Computed values

When Mo3Ta [Immm] is calculated with EAM (force field), the mean atomic volume is 16.1 A^3/atom. We ran vdW-DF2 on FeCrSr4O6 [C2/m] ([001] axis strained uniaxially by -0.8%) (remark: doubtful) and found that its mean atomic volume is 15.5 A^3/atom. We ran DFT (PBEsol) on Ni3IrY2 [R-3m] and found that its mean atomic volume is 15.4 A^3/atom. We ran PET-MAD-S 1.6 (machine-learned potential) on AlAg3F8 [C222] and found that its mean atomic volume is 15.2 A^3/atom. We ran Stillinger-Weber (force field) on HgS [P3m1] and found that its mean atomic volume is 25.1 A^3/atom. In experiments on HgS (F-43m), the volume is 25.05 Å³/atom (diffraction). When PbRbAs [P6_3mc] is calculated with r2SCAN meta-GGA, the mean atomic volume is 35.6 A^3/atom. We ran r2SCAN meta-GGA on Mn3ZnC2 [P63/mmc] (spins ferromagnetic) (remark: doubtful) and found that its mean atomic volume is 10.5 A^3/atom. When FePt5 [C2/m] (-1% biaxial strain in the (100) plane) is calculated with PET-OMat-S (machine-learned potential), the mean atomic volume is 15.0 A^3/atom. We ran r2SCAN meta-GGA on cubic NbKO3 and found that its mean atomic volume is 12.8 A^3/atom. Experimentally, NbKO3 (P4mm) has a volume of 12.98 Å³/atom (diffraction). When SbGa3S4Te2 [Cm] is calculated with HSE06 hybrid DFT, the mean atomic volume is 28.1 A^3/atom. When Ca3AsBrCl2 [P4/mmm] is calculated with WC, the mean atomic volume is 27.1 A^3/atom. When TiFe2Al [P4/mmm] is calculated with r2SCAN meta-GGA, the mean atomic volume is 12.2 A^3/atom. We ran r2SCAN meta-GGA on ordered KSbTe0.5Se1.5 [P1] and found that its mean atomic volume is 35.6 A^3/atom. When Pb2GeO4 [Pmc2_1] is calculated with r2SCAN meta-GGA, the mean atomic volume is 17.2 A^3/atom. When CuCoY4S2 [Amm2] (biaxial ε_∥ = -1.5%, (001) plane) is calculated with WC, the mean atomic volume is 20.0 A^3/atom. When ordered SnS0.2Te0.8 [R3m] is calculated with DFT (PBEsol), the mean atomic volume is 29.4 A^3/atom. When TaAgCu [P4/nmm] (-1.5% uniaxial strain along [100]) is calculated with PET-OMat-S (machine-learned potential), the mean atomic volume is 15.9 A^3/atom. We ran DFT (PBEsol) on ordered In0.75Ga0.25Te0.25S0.75 [Pm] (biaxial ε_∥ = +0.5%, (001) plane) and found that its mean atomic volume is 24.5 A^3/atom. We ran DFT-LDA on Co2RuTa [P4/mmm] ([100] axis strained uniaxially by -1.2%) and found that its mean atomic volume is 12.2 A^3/atom. When BeSnPbSe3 [I4mm] is calculated with HSE06 hybrid DFT, the mean atomic volume is 25.7 A^3/atom. We ran r2SCAN meta-GGA on NbZrCAs [P6_3mc] and found that its mean atomic volume is 15.3 A^3/atom. When Pt3Si [C2/m] (biaxial ε_∥ = -3%, (100) plane) is calculated with HSE06 hybrid DFT, the mean atomic volume is 14.4 A^3/atom. We ran Stillinger-Weber (force field) on ordered ZnS0.5Se0.25Te0.25 [P3m1] ([0001] axis strained uniaxially by -2%) and found that its mean atomic volume is 22.8 A^3/atom. We ran mBEEF on NiLaO6I [P312] and found that its mean atomic volume is 13.4 A^3/atom.